Compound  Space group  Case  Method  Remark  Result  measured
ScPd2Zn3  No. 99  -  r²SCAN  -  D(E) averaged from about 0.2 eV below to about 0.2 eV above E_F 0.384 states/eV per atom  -
ZnInF6  No. 148  +3.6% shear strain between [0001] and [1-100]  r²SCAN  -  D(E) averaged from about 0.2 eV below to about 0.2 eV above E_F 0.857 states/eV per atom; strain energy per atom 2.162 meV/atom; shear stress component 1.413 GPa  -
SrMgAl  No. 129  -  HSE06  -  D(E) averaged from about 0.2 eV below to about 0.2 eV above E_F 0.627 states/eV per atom; isotropic shear modulus μ (Hill approximation) 14.69 GPa; Young's modulus (Voigt–Reuss–Hill average) 38.25 GPa; elastic stiffness c11 53.57 GPa; elastic stiffness c12 17.60 GPa; elastic stiffness c13 28.99 GPa  -
ordered AuAlSe0.5Te1.5  No. 156  -  rMS-RPBEl  -  D(E) averaged from about 0.2 eV below to about 0.2 eV above E_F 0.768 states/eV per atom  -
Hf2AlN3  No. 71  -  PBEsol  -  D(E) averaged from about 0.2 eV below to about 0.2 eV above E_F 0.226 states/eV per atom  -
Ta2Mo  No. 69  -  SOGGA  -  D(E) averaged from about 0.2 eV below to about 0.2 eV above E_F 0.889 states/eV per atom; average band velocity magnitude at E_F 5.917 10⁵ m/s  -
Ni3Sn4  No. 12  at 5 GPa  LDA  -  D(E) averaged from about 0.2 eV below to about 0.2 eV above E_F 0.380 states/eV per atom  -
CoPt3  No. 12  +1.2% biaxial strain in the (001) plane  PBEsol  -  D(E) averaged from about 0.2 eV below to about 0.2 eV above E_F 1.167 states/eV per atom; average band velocity magnitude at E_F 3.340 10⁵ m/s; near-E_F spin polarization -30.14 %; maximum atom-resolved spin moment 2.038 Bohr magnetons; strain energy per atom 4.940 meV/atom; average in-plane stress (tensile positive) 4.494 GPa  unstrained CoPt3 (Pm-3m): ordered moment = 1.64 μB (for Co, polarized neutron diffraction)
BaAgAl2Si  No. 44  -  PBEsol  -  D(E) averaged from about 0.2 eV below to about 0.2 eV above E_F 0.256 states/eV per atom; isotropic shear modulus μ (Hill approximation) 44.48 GPa; Young's modulus (Voigt–Reuss–Hill average) 109.2 GPa; Poisson's ratio (Hill) 0.228; speed of sound (longitudinal, polycrystalline) 5.003 km s⁻¹; S-wave velocity of the polycrystalline material 2.970 km s⁻¹  -
SrTiSb  No. 139  +1% biaxial strain in the (110) plane  LDA  -  D(E) averaged from about 0.2 eV below to about 0.2 eV above E_F 1.168 states/eV per atom  -
CrFeCoPb  No. 216  -  PBEsol  -  D(E) averaged from about 0.2 eV below to about 0.2 eV above E_F 0.888 states/eV per atom; average band velocity magnitude at E_F 1.498 10⁵ m/s; near-E_F spin polarization 85.07 %; isotropic shear modulus μ (Hill approximation) 40.59 GPa; Young's modulus (Voigt–Reuss–Hill average) 113.2 GPa; elastic stiffness c11 197.6 GPa  -
In4Sb2S3  No. 164  -  r2SCAN+rVV10  -  D(E) averaged from about 0.2 eV below to about 0.2 eV above E_F 0.337 states/eV per atom  -
IrPt  I41/amd  -  MS-B86bl  -  D(E) averaged from about 0.2 eV below to about 0.2 eV above E_F 1.086 states/eV per atom; average band velocity magnitude at E_F 4.628 10⁵ m/s  -
Y2RuTe  R-3m  -  PBEsol  -  D(E) averaged from about 0.2 eV below to about 0.2 eV above E_F 0.499 states/eV per atom; elastic stiffness c11 99.29 GPa; elastic stiffness c12 59.15 GPa; elastic stiffness c13 62.72 GPa; elastic stiffness c33 113.9 GPa; elastic stiffness c44 42.97 GPa  -
hexagonal InFeO3  -  at 6 GPa  PBEsol  not the ground state  D(E) averaged from about 0.2 eV below to about 0.2 eV above E_F 0.655 states/eV per atom; near-E_F spin polarization -83.78 %; maximum atom-resolved spin moment 2.265 Bohr magnetons  -
Cu2Zn3  No. 166  -  HSE06  -  D(E) averaged from about 0.2 eV below to about 0.2 eV above E_F 0.179 states/eV per atom  -
TiNiSi  No. 129  on the lattice of ZrNiSi  r²SCAN  -  D(E) averaged from about 0.2 eV below to about 0.2 eV above E_F 0.575 states/eV per atom; Drude plasma energy ħω_p averaged over directions 2.270 eV; basal-plane Drude plasma energy ħω_p 2.536 eV; unscreened plasma frequency along c 1.610 eV; orientationally averaged ρλ figure of merit 19.89 10⁻¹⁶ Ω m²; basal-plane ρλ 15.91 10⁻¹⁶ Ω m²  -
cubic TiAl3  -  +1% biaxial strain in the (001) plane  WC  -  D(E) averaged from about 0.2 eV below to about 0.2 eV above E_F 0.602 states/eV per atom; average band velocity magnitude at E_F 5.118 10⁵ m/s; strain energy per atom 1.828 meV/atom; average in-plane stress (tensile positive) 2.132 GPa  -
ScSi2  Cmcm  -  LDA  -  D(E) averaged from about 0.2 eV below to about 0.2 eV above E_F 0.362 states/eV per atom  -
Cr2Ir  Fd-3m  -  LDA  -  D(E) averaged from about 0.2 eV below to about 0.2 eV above E_F 0.716 states/eV per atom  -
CV2  No. 164  +1.2% uniaxial strain along [11-20]  PBEsol  doubtful: the cells may differ in a second way, such as a distortion that only some of them made, so their differences needn't come from the stated change  D(E) averaged from about 0.2 eV below to about 0.2 eV above E_F 0.519 states/eV per atom; average band velocity magnitude at E_F 3.410 10⁵ m/s; applied uniaxial stress (σ > 0 for tension) -1.389 GPa  -
WAlO4  No. 65  -  LDA  -  D(E) averaged from about 0.2 eV below to about 0.2 eV above E_F 0.220 states/eV per atom  -
ordered Ta0.5Nb0.5Ru2Ir  No. 139  -  PBEsol  -  D(E) averaged from about 0.2 eV below to about 0.2 eV above E_F 0.918 states/eV per atom; isotropic shear modulus μ (Hill approximation) 169.2 GPa; Young's modulus (Voigt–Reuss–Hill average) 431.4 GPa; elastic stiffness c11 581.7 GPa; elastic stiffness c12 133.6 GPa; elastic stiffness c13 247.0 GPa  -
WPtRu  No. 129  -  SCAN+rVV10  -  D(E) averaged from about 0.2 eV below to about 0.2 eV above E_F 0.548 states/eV per atom  -
Mg2NbPd3  No. 123  +2% biaxial strain in the (100) plane  PBEsol  -  D(E) averaged from about 0.2 eV below to about 0.2 eV above E_F 0.450 states/eV per atom; average in-plane stress (tensile positive) 4.508 GPa  -
Zr6NiGa2  No. 189  at 2 GPa  HSE06  doubtful: the k-mesh, or the interpolation on it, may be too coarse  D(E) averaged from about 0.2 eV below to about 0.2 eV above E_F 0.892 states/eV per atom  -
Rh3Ru  No. 221  -  HSE06  -  D(E) averaged from about 0.2 eV below to about 0.2 eV above E_F 0.875 states/eV per atom; average band velocity magnitude at E_F 6.470 10⁵ m/s  -
WSi2C3  No. 44  -0.75% uniaxial strain along [001]  PBEsol  -  D(E) averaged from about 0.2 eV below to about 0.2 eV above E_F 0.488 states/eV per atom; strain energy per atom 0.474 meV/atom; applied uniaxial stress (σ > 0 for tension) -1.713 GPa  -
Ru3Ge2  P-3m1  -  r²SCAN  -  D(E) averaged from about 0.2 eV below to about 0.2 eV above E_F 1.190 states/eV per atom; Drude plasma energy ħω_p averaged over directions 6.189 eV; basal-plane Drude plasma energy ħω_p 6.545 eV; unscreened plasma frequency along c 5.407 eV; orientationally averaged ρλ figure of merit 6.092 10⁻¹⁶ Ω m²; basal-plane ρλ 5.559 10⁻¹⁶ Ω m²  -
BaMg2Zn2  I4/mmm  -  PBEsol  -  D(E) averaged from about 0.2 eV below to about 0.2 eV above E_F 0.767 states/eV per atom; Drude plasma energy ħω_p averaged over directions 5.231 eV; basal-plane Drude plasma energy ħω_p 5.309 eV; unscreened plasma frequency along c 5.072 eV; orientationally averaged ρλ figure of merit 11.78 10⁻¹⁶ Ω m²; basal-plane ρλ 10.58 10⁻¹⁶ Ω m²  -
NiB2  No. 59  -  r²SCAN  -  D(E) averaged from about 0.2 eV below to about 0.2 eV above E_F 0.344 states/eV per atom  -
Fe2Al3  P-3m1  on the lattice of Fe2Ga3  WC  -  D(E) averaged from about 0.2 eV below to about 0.2 eV above E_F 0.757 states/eV per atom; near-E_F spin polarization -52.84 %; maximum atom-resolved spin moment 1.762 Bohr magnetons  -